Task: estimate the HSE06 result for orthorhombic Cd1 O6 Pt1 Sn2 [Cmmm] (uniaxially strained by +0.75% along [001]) (remark: doubtful).
Answer: computed band gap 0.3 eV

Q: What does PET-MAD-S 1.6 (machine-learned potential) give for tetragonal H1 V2 [I4₁/amd]?
A: The formation energy is -0.2 eV per atom.

Q: What does MS1 give for rhombohedral N2 Si1 Zn1 [R3m] (sheared by +4.5% between the [1-100] and [0001] axes)?
A: The computed smallest direct gap is 0.970 eV.

Task: estimate the PBEsol result for KNa5O2S [Cm].
Answer: electron effective mass 0.31 electron masses

Task: estimate the WC+SOC result for tetragonal In2 Ni3 W1 [P4/mmm].
Answer: density of states within about 0.2 eV of the Fermi level 0.684 states/eV per atom

Task: estimate the optB88-vdW result for tetragonal Ba1 Cu2 In1 S4 [I-42m].
Answer: density of states within about 0.2 eV of the Fermi level 0.415 states/eV per atom

Task: estimate the HISS result for PbCdSnS3 [P3m1] (-0.75% biaxial strain in the (0001) plane).
Answer: volume 23 Å³ per atom

Task: estimate the r2SCAN result for orthorhombic Au1 Bi1 Na1 Rb1 [Ama2] (remark: doubtful: two programs disagree under PBEsol).
Answer: electron effective mass 0.37 electron masses

Task: estimate the r2SCAN result for trigonal Al5 As3 Ga1 Sb3 [P3m1].
Answer: formation energy -0.4 eV per atom

Task: estimate the LDA result for Ru3Ga [Fm-3m] (on the lattice of Fe3Ga).
Answer: lowest optical phonon at the zone centre (negative if imaginary) 297.1 cm⁻¹

Task: estimate the vdW-DF result for orthorhombic Pt6 Ta1 V1 [Cmmm] ((001) in-plane biaxial strain of +2.4%, no out-of-plane cell relaxation).
Answer: density of states within about 0.2 eV of the Fermi level 0.647 states/eV per atom, spin polarisation near the Fermi level 28.91 % and largest spin moment on one atom 1.318 μB

Q: What does PBEsol give for cubic Cl6 Pt1 Tl2 [Fm-3m]?
A: The mean electronic relative permittivity is 4.583, the long-wavelength refractive index (mean over directions) is 2.141 and the birefringence (extraordinary less ordinary index) is 0.000.

Q: What does Stillinger-Weber (force field) give for orthorhombic Hg2 S1 Se1 Te2 Zn2 [Cmm2]?
A: The shear modulus (Hill average) is 21.30 GPa, the Young's modulus (Hill average) is 57.33 GPa, the Poisson's ratio (Hill average) is 0.346, the longitudinal speed of sound in a polycrystal is 3.632 km/s, the transverse speed of sound in a polycrystal is 1.762 km/s and the elastic Debye temperature is 196.1 K.

Task: estimate the SevenNet-l3i5 (machine-learned potential) result for monoclinic Al3 Mg3 O2 S1 Sb3 [Cm].
Answer: bulk modulus 46 GPa

Task: estimate the MACE-MPA-0 (machine-learned potential) result for BaSnN [P42/mmc].
Answer: formation energy -0.2 eV per atom

Task: estimate the PBE0 result for trigonal Al2 B1 P3 [P3m1].
Answer: computed band gap 2.5 eV

In the lab, unstrained CdP2 (P43212) shows a band gap of 2.02 eV (single crystal, 293 K).
Q: What does r2SCAN50 give for orthorhombic CdP₂ (uniaxially strained by -0.5% along [010])?
A: The computed band gap is 4.3 eV.

Q: What does HSE06 give for SrAg2O2 [I41/amd] (remark: without LO-TO splitting)?
A: The highest zone-center phonon is 540 cm⁻¹.

Q: What does PBEsol give for Ca2In3GaTe8 [Pm] (+2.4% biaxial strain in the (010) plane) (remark: without LO-TO splitting)?
A: The highest zone-center phonon is 205 cm⁻¹.

In experiments on HgO (Pnma), the formation enthalpy is -90.79 kJ/mol (298 K).
Task: estimate the r2SCAN+D3(BJ) result for montroydite (HgO).
Answer: formation energy -0.4 eV per atom

Task: estimate the r2SCAN result for trigonal BaSi₂ [P-3m1].
Answer: resistivity times mean free path, ρλ (in the basal plane) 26.58 10⁻¹⁶ Ω m² and resistivity times mean free path, ρλ (along c) 36.01 10⁻¹⁶ Ω m²

Q: What does PBEsol give for rhombohedral Ag3 Cs1 K2 Sb2 [R-3m] (lattice fixed to that of RbK₂Ag₃Sb₂)?
A: The lowest optical phonon at the zone centre (negative if imaginary) is 51.52 cm⁻¹.

Task: estimate the PET-OMat-S (machine-learned potential) result for monoclinic Bi1 Ir1 P1 [P2₁/c].
Answer: shear modulus (Hill average) 70.12 GPa, Young's modulus (Hill average) 177.9 GPa, highest zone-centre vibration of the computed cell 452.0 cm⁻¹, Poisson's ratio (Hill average) 0.269, longitudinal speed of sound in a polycrystal 4.337 km/s and transverse speed of sound in a polycrystal 2.439 km/s

Task: estimate the optB88-vdW result for HfSi4C5 [P3m1].
Answer: volume 11 Å³ per atom